ThIn2PbTe4 [P2/m] / DFT (r2SCAN) / lattice constant a 7.953 Å / lattice constant b 4.590 Å / lattice constant c 8.370 Å
Cs2ZnSi [Cmcm], Cd substituting for Zn, 1 in 8 / DFT (r2SCAN) / lattice constant a 11.63 Å / lattice constant b 7.935 Å / lattice constant c 6.672 Å / mean distance from the doped site to its 2 nearest neighbours 2.516 Å / change in volume per atom 0.998 %
RbK2LaI6 [R3] / DFT (r2SCAN) / lattice constant a 8.797 Å / lattice constant c 23.08 Å
BeAg2SiTe4 [I-4] / DFT (r2SCAN) / lattice constant a 6.260 Å / lattice constant c 11.46 Å
TaNbMoP3 [Cm] / DFT (r2SCAN) / lattice constant a 8.685 Å / lattice constant b 3.296 Å / lattice constant c 6.588 Å / density 8.318 g/cm³ / mean distance to the nearest neighbour 2.492 Å / β of the conventional cell 101.5 °
CaAg4Al6 [P-6m2], Cu substitutional on Ag (Cu_Ag) (9-fold site), 1/12 substitution / DFT (r2SCAN) / lattice constant a 7.427 Å / lattice constant c 4.154 Å / mean distance from the doped site to its 9 nearest neighbours 2.543 Å / change in volume per atom -1.463 %
ScCu2InO4 [C2/m], Ag substitutional on Cu (Ag_Cu) (site 2 of 3), 1/8 substitution / DFT (r2SCAN) / lattice constant a 11.73 Å / lattice constant b 3.259 Å / lattice constant c 11.31 Å / mean distance from the doped site to its 2 nearest neighbours 2.010 Å / change in volume per atom 0.957 %
LiSbS [P2_1/m], O substitutional on S (O_S), 1/8 substitution / DFT (r2SCAN) / lattice constant a 4.455 Å / lattice constant b 4.372 Å / lattice constant c 6.928 Å / mean distance from the doped site to its 5 nearest neighbours 2.121 Å / change in volume per atom -4.258 %
NiAu5 [C2/m] / DFT (r2SCAN) / lattice constant a 9.665 Å / lattice constant b 2.954 Å / lattice constant c 7.467 Å / density 17.61 g/cm³ / mean distance to the nearest neighbour 2.701 Å / β of the conventional cell 112.6 °
MoRuGe4 [P21/m] / DFT (r2SCAN) / lattice constant a 6.307 Å / lattice constant b 3.530 Å / lattice constant c 8.370 Å / density 8.693 g/cm³ / mean distance to the nearest neighbour 2.573 Å / β of the conventional cell 91.54 °
FeRh2Se4 [P-1], Au substitutional on Fe (Au_Fe), 1/4 substitution / DFT (r2SCAN) / lattice constant a 3.749 Å / lattice constant b 6.487 Å / lattice constant c 6.725 Å / mean distance from the doped site to its 8 nearest neighbours 2.754 Å / change in volume per atom 1.696 %
Ag3SnSe3 [R-3] / DFT (r2SCAN) / lattice constant a 7.307 Å / lattice constant c 21.60 Å
ZrTiI4, Ta substituting for Zr in a sheet, 1 in 6 / DFT-PBEsol / lattice constant a 3.678 Å / lattice constant b 6.625 Å / height between the outermost atoms 4.219 Å / mean distance from the doped site to its 8 nearest neighbours 2.873 Å / change in area per atom -0.663 %
Pd9Cu2Bi [P4/mmm] / DFT (r2SCAN) / lattice constant a 3.995 Å / lattice constant c 11.40 Å
wurtzstannite Cu2HgGeS4 / DFT (r2SCAN) / lattice constant a 7.704 Å / lattice constant b 6.544 Å / lattice constant c 6.315 Å; vs experiment: a = 7.688, b = 6.556, c = 6.314 Å (X-ray powder diffraction, on the paper's own axes)
In3Ga5Se4S4 [P1], Sb substitutional on S (Sb_S) (site 2 of 4), 1/8 substitution / rVV10 / lattice constant a 3.912 Å / lattice constant b 6.782 Å / lattice constant c 16.33 Å / mean distance from the doped site to its 3 nearest neighbours 2.678 Å / change in volume per atom 1.590 %
ZrTi2Mo [P4/mmm], W substitutional on Ti (W_Ti), 1/16 substitution / DFT (r2SCAN) / lattice constant a 3.228 Å / lattice constant c 6.915 Å / mean distance from the doped site to its 13 nearest neighbours 2.967 Å / change in volume per atom -0.330 %
Ti4NiBi2 [I4/mcm] / DFT (r2SCAN) / lattice constant a 10.63 Å / lattice constant c 4.778 Å / density 8.217 g/cm³ / mean distance to the nearest neighbour 2.635 Å / shortest distance between two atoms 2.389 Å; vs experiment: a = 10.554 Å (X-ray diffraction)
Sr2ScZrO6 [C2/m], F substitutional on O (F_O) (3-fold site), 1/18 substitution / DFT (r2SCAN) / lattice constant a 10.06 Å / lattice constant b 5.780 Å / lattice constant c 5.815 Å / mean distance from the doped site to its 2 nearest neighbours 2.230 Å / change in volume per atom -0.078 %
Sr2GeSe4 [Ama2], Bi substituting for Se (3-fold site), 1 in 16 / hybrid DFT (HSE06) / lattice constant a 10.49 Å / lattice constant b 10.66 Å / lattice constant c 7.505 Å / mean distance from the doped site to its nearest neighbour 2.693 Å / change in volume per atom 1.395 %
Ba2Ga3Si [Fmmm], Cu substitutional on Si (Cu_Si), 1/4 substitution / DFT (r2SCAN) / lattice constant a 8.678 Å / lattice constant b 10.23 Å / lattice constant c 15.12 Å / mean distance from the doped site to its 3 nearest neighbours 2.478 Å / change in volume per atom 0.340 %
MgZnSn [Cmc2_1], In substitutional on Zn (In_Zn), 1/8 substitution / DFT (r2SCAN) / lattice constant a 4.523 Å / lattice constant b 7.824 Å / lattice constant c 7.383 Å / mean distance from the doped site to its 7 nearest neighbours 2.964 Å / change in volume per atom 3.079 %
SiC2N4 [Pn-3m] / hybrid DFT (HSE06) / lattice constant a 6.635 Å / density 1.229 g/cm³ / mean distance to the nearest neighbour 1.267 Å / mean distance from Si to its 4 nearest neighbours 1.674 Å
Fe3Ge [Pm-3m], Cd substitutional on Fe (Cd_Fe), 1/24 substitution / DFT-PBEsol / lattice constant a 3.608 Å / mean distance from the doped site to its 12 nearest neighbours 2.641 Å / change in volume per atom 2.006 %